Simulation summary

[HSE06@PBE] T1-phase NaNbO₃, (001) biaxial strain, ε = -4.5%: calculated energy band gap = 3.7 eV [measured: unstrained NaNbO3 (Pbcm): band gap 3.78 eV (295 K, spectroscopic ellipsometry)]
[DFT-PBEsol] PtCo3GeSi3 (Pm), -1.2% biaxial strain in the (001) plane: calculated energy band gap = 0.0 eV
[GW (G0W0@PBE)] Si3CO8 (C2), +1.5% biaxial strain in the (001) plane: calculated min. direct gap = 8.845 eV
[HSE06@PBE] GaSe, two-dimensional (2D) nanosheet, +1.5% uniaxial strain along the shortest lattice vector, other dimensions fixed: electron affinity (EA) = 3.6 eV